{"compound": "monoclinic CsLiCd3O4", "space_group": "Cm", "system": "neutral vacant Cd site (site 1 of 3), 27 atoms/cell", "method": "HISS", "remark": "doubtful: the result may owe much to the strain of another method's geometry", "theoretical widest DOS gap near the Fermi level EF [eV]": 1.524, "theoretical HOMO-LUMO gap [eV]": 1.524}
{"compound": "tetragonal ZrTa2Ir9", "space_group": "P4/mmm", "system": "neutral vacant Ir site (site 3 of 4), supercell size: 24 atoms, reference: pure elements", "method": "r²SCAN+SOC", "defect formation energy [eV]": 3.42}
{"compound": "In2PbGeTe2", "space_group": "Cm", "method": "DFT (LDA)", "remark": "doubtful: it includes the strain energy of another functional's geometry", "alloy formation enthalpy from the R-3m parent compounds InGeTe and InPbTe [meV atom⁻¹]": -1.872}
{"compound": "monoclinic Ga8PAs6Sb", "space_group": "Pm", "system": "Sn dopant on an As site (site 6 of 6), sublattice concentration 1/12", "method": "DFT (r2SCAN)", "a [Å]": 7.055, "unit cell dimension b [Å]": 4.014, "cell parameter along the c axis [Å]": 13.47, "⟨d⟩ from the doped site to its 4 NNs [Å]": 2.572, "relative change in mean atomic volume [%]": 1.584}
{"compound": "rhombohedral Mg4RhPd2Au(11-20) surface", "space_group": "R-3m", "system": "t_film = 11.1 Å", "method": "DFT (r2SCAN)", "theoretical Eg [eV]": 0.00}
{"compound": "tetragonal RhCo2Ni2Al5(101) surface", "space_group": "P4/mmm", "system": "t_film = 5.6 Å", "method": "hybrid DFT (HSE06)", "theoretical Eg [eV]": 0.00}
{"compound": "tetragonal Sc4Pd5Ag(110) surface", "space_group": "P4/mmm", "system": "t_film = 9.3 Å", "method": "MS0", "remark": "doubtful: it includes the strain energy of another functional's geometry", "surface formation energy [J/m^2]": 1.24}
{"compound": "tetragonal Hf4CoP(101) surface", "space_group": "P4/mcc", "system": "t_film = 4.0 Å", "method": "DFT-PBEsol", "electronic density of states near the Fermi level (within about 0.2 eV) [states/eV per atom]": 1.035}
{"compound": "tetragonal SrTe2(100) surface", "space_group": "I4/mcm", "system": "t_film = 10.4 Å", "method": "hybrid DFT (HSE06)", "ionization energy [eV]": 5.23}
{"compound": "tetragonal Mg2LaPd2", "space_group": "I4/mmm", "system": "Ce dopant on a La site, sublattice concentration 1/5", "method": "DFT (r2SCAN)", "electronic density of states near the Fermi level (within about 0.4 eV) [states/eV per atom]": 0.960}
{"compound": "tetradymite-type Sb2SeTe2", "method": "r²SCANh", "remark": "doubtful", "theoretical widest DOS gap near the Fermi level EF [eV]": 0.538, "theoretical HOMO-LUMO gap [eV]": 0.538, "lab value": "band gap 0.34 eV (296 K, optical transmission)"}
{"compound": "hexagonal Zn3Se2Te", "space_group": "P63mc", "method": "BEEF-vdW", "compression modulus [GPa]": 48}
{"compound": "VMo3", "system": "thin (010)-oriented layer, around 9 Å thick, {110} surface in the parent cubic setting, substitutional Ta on the outermost V sites", "method": "DFT (r2SCAN)", "electronic density of states near the Fermi level (within about 0.2 eV) [states/eV per atom]": 0.684}
{"compound": "Pt3Ag2", "system": "thin (0001)-oriented layer, ~12 Å thick", "method": "hybrid DFT (HSE06)", "electronic density of states near the Fermi level (within about 0.2 eV) [states/eV per atom]": 0.292}
{"compound": "orthorhombic HfZr5Al2N2", "space_group": "Amm2", "method": "MS-PBEl", "average volume per atom [Å^3/atom]": 17.4}
{"compound": "CrIrAl2", "space_group": "Fm-3m", "system": "(110) surface, 4.2 Å film", "method": "DFT (LDA)", "electronic density of states near the Fermi level (within about 0.2 eV) [states/eV per atom]": 0.596, "electron spin polarization in an energy window around EF [%]": 8.49, "largest single-site spin moment (m_max) [μ_B]": 3.401}